DFT results

- Mn$_4$Pd$_9$In$_3$ (#139): r2SCAN largest atomic magnetic moment 4.25 μB, volume magnetization μ$_{0M}$ 0.02 T, magnitude of the spin polarisation P at the Fermi energy 22 %, energy of the lowest non-ferromagnetic order relative to the ferromagnetic state -11 meV per magnetic atom
- NaLi$_9$Pt$_7$As$_4$ (#174): r2SCAN+rVV10 volume 14.9 Å3/atom
- CeSc$_2$In$_9$(BO$_3$)$_{12}$ (#149): HSE06 computed E$_g$ (direct) 2.78 eV, computed band gap in the presence of spin-orbit coupling 2.74 eV
- K$_2$Na$_2$BaSrO$_4$ (#164): r2SCAN net magnetization 0.00 μB per atom
- TcGa2Al (P42/mnm): r2SCAN modulus of rigidity 53 GPa, E-modulus 138 GPa
- Zr$_3$In (#223): r2SCAN volume 22.5 Å3/atom [lab value: Zr3In (Pm-3m): volume 22.18 Å³/atom (diffraction)]
- TiP-type HfAs (P63/mmc): r2SCAN B$_0$ 135 GPa
- Ti$_4$PdZn (#123): r2SCAN+rVV10 heat of formation -0.32 eV/atom
- Cu2Ta4O11 (C2/c), (111) surface: r2SCAN+U γ$_{surf}$ 1.19 J m-2
- Ba$_3$Sc$_2$Te$_2$O$_{12}$(100) (#224): r2SCAN γ$_{surf}$ 1.37 J m-2
- CaY$_2$HfTe$_6$ (#12): r2SCAN heat of formation -1.49 eV/atom
- pyrochlore scandium pyrogermanate: r2SCAN B$_0$ 235 GPa
- Ba2Ag(PO4)2 (C2/m): r2SCAN largest atomic magnetic moment 0.44 μB, volume magnetization μ$_{0M}$ 0.00 T, energy of the lowest non-ferromagnetic order relative to the ferromagnetic state -41 meV per magnetic atom
- Co3Ge2 (Pnma): r2SCAN modulus of rigidity 81 GPa, E-modulus 208 GPa
- InAl2As3 (Cmc21): r2SCAN minimum directional electron effective mass 0.18 mₑ, electron effective mass in the heaviest direction 0.20 mₑ, CB to CB+1 separation ΔE at the CBM k-point 0.05 eV, minimum energy separation to the next conduction band for states near the CBM 0.01 eV, energy separation between the CBM and the opposite-spin conduction band edge 0.00 eV, hole effective mass in the lightest direction 0.65 mₑ
- Nb$_3$Ni$_6$Al$_2$(210) (#229), no spin: r2SCAN γ$_{surf}$ 2.54 J m-2
- Hg$_2$ZnBeS$_4$ (#82): DD-r2SCANH with spin-orbit coupling difference between the lowest direct and fundamental band gaps (E$_{dir}$ − E$_g$) in DD-r2SCANH 0.00 eV
- Ba2TiO4 (I4/mmm), interstitial Cl: r2SCAN, against HSE06's band edges donor transition level below the conduction band minimum 1.92 eV, deepest defect level measured from the nearest band edge 1.37 eV
- MgPdAu$_2$(111) (#123), slab: large: RPBE hydrogen adsorption energy calculated with the RPBE functional -0.01 eV, adsorption energy of CO calculated with the RPBE functional -0.88 eV, RPBE adsorption energy of H relative to that of CO 0.87 eV
- tetraindium triselenide (In$_4$Se$_3$) (#164): r2SCAN+D4 heat of formation -0.50 eV/atom
- Mg$_5$Ag$_9$(114) (#8): LDA γ$_{surf}$ 1.08 J m-2
- NaLiMg$_2$Zn$_4$Ga$_2$O$_{10}$ (#4): r2SCAN net magnetization 0.00 μB per atom
- TaVO5 (C2/c): r2SCAN+U+rVV10 net magnetization 0.00 μB per atom
- TaWSe$_4$ (#164): r2SCAN+D4, from the Fermi surface average plasma frequency ω$_p$ 2.98 eV
- Cu$_2$InAlSe$_2$S$_2$(010) (#1): r2SCAN γ$_{surf}$ 0.46 J m-2
- Ca4Si3B18 (I-4m2): r2SCAN modulus of rigidity 76 GPa, E-modulus 191 GPa
- Sr16Co7AuMo8O48 (P-1): r2SCAN+U volume 12.6 Å3/atom
- Li3RaBa2Y2BiO9 (C2221): r2SCAN volume 15.2 Å3/atom
- Al3S4Cl (C2): r2SCAN heat of formation -1.28 eV/atom
- CaPoO3 (R3c): r2SCAN net magnetization 0.00 μB per atom
- CuGaAlO3(OH) (Pmn21): HSE06 computed E$_g$ (direct) 3.61 eV
- Ni$_6$Hg$_2$Cd$_2$Zn$_3$Al$_2$ (#139): r2SCAN computed electronic band gap 0.00 eV